formula & space group & case & expt. & functional & remark & result \\
\hline
lithium tantalate & P$\bar{1}$ & holes & - & HSE06 + SOC & - & peak τ-scaled power factor σS²/τ at 300 K 23 ×10¹⁰ W/(m K² s); peak τ-scaled power factor σS²/τ at 600 K 39 ×10¹⁰ W/(m K² s); peak τ-scaled power factor σS²/τ at 900 K 45 ×10¹⁰ W/(m K² s) \\
NdBO3 & Pnma & - & - & r2SCAN meta-GGA & - & one-dimensional r.m.s. amplitude of vibration of neodymium atoms at 298 K 0.069 Å; one-dimensional r.m.s. amplitude of vibration of boron atoms at 298 K 0.073 Å; one-dimensional r.m.s. amplitude of vibration of oxygen atoms at 298 K 0.087 Å \\
Pd$_{8}$Co & I4/mmm & - & - & DFT (PBEsol) & - & current-weighted electron mean free path at 300 K 34 nm; current polarization (j$_{maj}$ − j$_{min}$)/(j$_{maj}$ + j$_{min}$) 79 % \\
PtK$_{2}$ & Fm$\bar{3}$m & electrons & - & HSE06 + SOC & - & peak τ-scaled power factor σS²/τ at 300 K 12 ×10¹⁰ W/(m K² s); peak τ-scaled power factor σS²/τ at 600 K 34 ×10¹⁰ W/(m K² s); peak τ-scaled power factor σS²/τ at 900 K 65 ×10¹⁰ W/(m K² s) \\
Sr3Ni2O6 & R-3c & - & - & r2SCAN+U and HSE06 & - & position of the strongest infrared absorption band 256 cm^-1; absolute infrared intensity of the most intense band 1288 km/mol; sum of infrared (IR) band intensities 6155 km/mol; frequency of the highest polar LO mode 623 cm^-1 \\
Li$_{14}$P$_{2}$O$_{3}$N$_{6}$ & P$\bar{3}$ & - & - & r2SCAN meta-GGA & - & mean onsite force constant of the lithium atoms 90 N/m; mean onsite force constant of the phosphorus atoms 734 N/m; mean onsite force constant of the oxygen atoms 166 N/m; mean onsite force constant of the nitrogen atoms 324 N/m \\
Ga$_{2}$Ni$_{2}$Ca$_{3}$ & Pbcm & Ca 2p core level, reference: calcium, in space group 225 & - & r2SCAN meta-GGA & - & Fermi-referenced E$_{B}$ 345.24 eV; core-level shift (CLS) -0.96 eV; initial-state contribution to the core-level shift -1.34 eV; final-state contribution to the CLS 0.37 eV \\
Mn$_{2}$GeSe$_{4}$ & I$\bar{4}$2m & - & - & r2SCAN+rVV10 & - & c$_{V}$(298 K) 0.330 kJ/(kg K) \\
Sr4CaTe5 & I4/mmm & electrons & - & r2SCAN + SOC & - & thermoelectric power at 900 K and a carrier density of 1e+18 cm⁻³ -623 uV/K; thermoelectric power at 900 K and a carrier density of 1e+19 cm⁻³ -425 uV/K; thermoelectric power at 900 K and a carrier density of 1e+20 cm⁻³ -233 uV/K; thermoelectric power at 900 K and a carrier density of 1e+21 cm⁻³ -79 uV/K \\
BiCoTi & F$\bar{4}$3m & - & - & r2SCAN meta-GGA & signs depend on the cell's orientation & d14 coefficient for second-harmonic generation -17.0 pm/V \\
titanium(II) sulfide & P$\bar{6}$m2 & at T = 600 K & - & r2SCAN meta-GGA & - & cubic anharmonic force as a percentage of the harmonic force at classical thermal displacements 19; four-phonon share of heat-carrying phonon scattering in per cent 14; wave-like tunneling share of κ$_{L}$ in percent 0.00 \\
(NH4)2NaFeF6 & Fm-3m & - & - & HSE06 hybrid DFT & - & electronic dielectric constant 2.13; index of refraction 1.46; n$_{max}$ − n$_{min}$ 0.000; optical reflectivity at photon energies below E$_{g}$ 0.035; α$_{e}$ 10.1 Å³ per formula unit \\
potassium nickel(IV) periodate & P312 & - & - & r2SCAN meta-GGA & - & electronic dielectric constant 4.36; phonon contribution to the static permittivity 3.43; index of refraction 2.09; n$_{max}$ − n$_{min}$ 0.721; optical reflectivity at photon energies below E$_{g}$ 0.124; α$_{e}$ 16.3 Å³ per formula unit \\
Al$_{2}$InN$_{3}$ & Cmc2$_{1}$ & Al 2p3/2 core level & - & HSE06 hybrid DFT & - & binding energy relative to the valence band maximum 70.68 eV \\
TaMg$_{2}$N$_{3}$ & C2/c & - & - & r2SCAN meta-GGA & - & calculated E$_{g}$^dir (with SOC) 2.74 eV \\
Cr$_{2}$ScBiO$_{6}$ & R3 & - & - & r2SCAN+U and HSE06 & signs depend on the cell's orientation & piezoelectric charge coefficient d11 0.6 pC/N; piezoelectric charge coefficient d14 -1.5 pC/N; piezoelectric charge coefficient d15 0.0 pC/N; piezoelectric charge coefficient d22 1.0 pC/N; piezoelectric charge coefficient d31 0.9 pC/N; piezoelectric charge coefficient d33 -10.6 pC/N \\
Rb$_{3}$VO$_{8}$C & Cm & electrons & - & r2SCAN + SOC & The electrons are so heavy that they may hop rather than move in bands, which the calculation assumes & thermoelectric power at 300 K and a carrier density of 1e+18 cm⁻³ -727 uV/K; thermoelectric power at 300 K and a carrier density of 1e+19 cm⁻³ -529 uV/K; thermoelectric power at 300 K and a carrier density of 1e+20 cm⁻³ -331 uV/K; thermoelectric power at 300 K and a carrier density of 1e+21 cm⁻³ -137 uV/K \\
beryllium sulphide & R3m & at T = 300 K & - & r2SCAN meta-GGA & - & cutoff frequency for 50% of the phonon heat transport 145 cm^-1; cutoff frequency for 90% of the phonon heat transport 258 cm^-1 \\
indium monosulfide & R3m & - & - & r2SCAN+rVV10 & - & F$_{vib}$ including zero-point energy at 50 K 33 meV/atom; F$_{vib}$ including zero-point energy at 100 K 28 meV/atom; F$_{vib}$ including zero-point energy at 200 K 8 meV/atom; F$_{vib}$ including zero-point energy at 298 K -23 meV/atom; F$_{vib}$ including zero-point energy at 600 K -159 meV/atom; F$_{vib}$ including zero-point energy at 1000 K -399 meV/atom \\
Zr$_{3}$La$_{4}$O$_{12}$ & P1 & - & - & r2SCAN meta-GGA & signs depend on the cell's orientation & Pockels coefficient r$_{22}$ 1.73 pm/V; Pockels coefficient r$_{61}$ 1.42 pm/V; Pockels coefficient r$_{51}$ -1.27 pm/V; Pockels coefficient r$_{63}$ -1.15 pm/V; Pockels coefficient r$_{53}$ 1.03 pm/V; Pockels coefficient r$_{52}$ -0.78 pm/V \\
La2CuAlS5 & Cmc21 & electrons & - & HSE06 + SOC & - & peak τ-scaled power factor σS²/τ at 300 K 4.1 ×10¹⁰ W/(m K² s); peak τ-scaled power factor σS²/τ at 600 K 11 ×10¹⁰ W/(m K² s); peak τ-scaled power factor σS²/τ at 900 K 18 ×10¹⁰ W/(m K² s) \\
rutile lead(IV) oxide & - & electrons & - & r2SCAN + SOC & The undoped crystal's own electrons and holes change the coefficient by 10 μV/K or more up to 10²⁰ per cm³ at 300 K, up to 10²⁰ at 600 K and up to 10²⁰ at 900 K, and the second set's often at heavier doping and lower temperature too. Those values hang on the overlap, and on giving electrons and holes the same relaxation time. r2SCAN can close a real gap. HSE06 gives these bands a gap of 0.07 eV & thermoelectric power at 600 K and a carrier density of 1e+18 cm⁻³ -22 uV/K; thermoelectric power at 600 K and a carrier density of 1e+19 cm⁻³ -24 uV/K; thermoelectric power at 600 K and a carrier density of 1e+20 cm⁻³ -37 uV/K \\
PdHg$_{2}$Rb$_{2}$Cl$_{8}$ & C2/m & - & - & r2SCAN+rVV10 and r2SCAN & - & frequency of the strongest Raman-active phonon 278 cm^-1; percentage share of the strongest Raman line in the spectrum's area 35; scattering efficiency of the strongest Raman-active phonon 620 ×10⁻⁹ per cm per sr; summed Raman efficiency ΣS_i (all peaks) 1800 ×10⁻⁹ per cm per sr; average high-frequency dielectric constant ε$_{∞}$ 3.38 \\
BaB4O7 & Pmn21 & - & BaB4O7 (P21/c): refractive index 1.594 (powder, at 589 nm, least principal value, grain immersion in white light) & HSE06 hybrid DFT & - & electronic dielectric constant 3.10; index of refraction 1.76; n$_{max}$ − n$_{min}$ 0.003; optical reflectivity at photon energies below E$_{g}$ 0.076; α$_{e}$ 10.5 Å³ per formula unit \\